DFT results

DFT (PBEsol) predicts that a (0001) slab of hcp yttrium in P6_3/mmc, hexagonal (8.4 Å thin film) has a work function of 3.37 eV. In the lab, Y (P63/mmc) shows a work function of 3.1 eV (photoelectric measurement).

DFT (PBE) gives a slab model of the (10-10) surface of NiCu2Al3 (thickness ≈ 7 Å, indexed as {211} in the underlying cubic cell) a work function of 4.34 eV.